Calculated properties

GaAl5N6 [P31m] | SevenNet-l3i5+D3(BJ) (machine-learned potential) | incompressibility: 200 GPa
Re2SiGe [P2_1] | PET-OMAD-S (machine-learned potential) | incompressibility: 237 GPa
GaSbP6 [R3m] | PET-OMAD-S (machine-learned potential) | incompressibility: 53 GPa
Ge9Si [R3m] | GFN1-xTB (tight binding) | incompressibility: 69 GPa
HfNF [Pmn2_1] | SevenNet-0 (machine-learned potential) | incompressibility: 137 GPa
FeCu4Al5 [P4/mmm] | PBEsol | incompressibility: 143 GPa
fcc Ir [Fm-3m] | PET-OMAD-S (machine-learned potential) | incompressibility: 386 GPa [expt.: bulk modulus 360 GPa (fcc, 300 K, synchrotron powder XRD in diamond-anvil cell)]
HfZr2CN2 [I4mm] | SevenNet-0 (machine-learned potential) | incompressibility: 242 GPa
Al3NiFe2 [P-3m1] | PET-OMat-S (machine-learned potential) | incompressibility: 171 GPa
MoWO6 [Pm] | rVV10 | incompressibility: 65 GPa
TaNbC2 [P-6m2] | PET-OMAD-S (machine-learned potential) | incompressibility: 240 GPa
MoIn [Pm-3m] | PBE | incompressibility: 146 GPa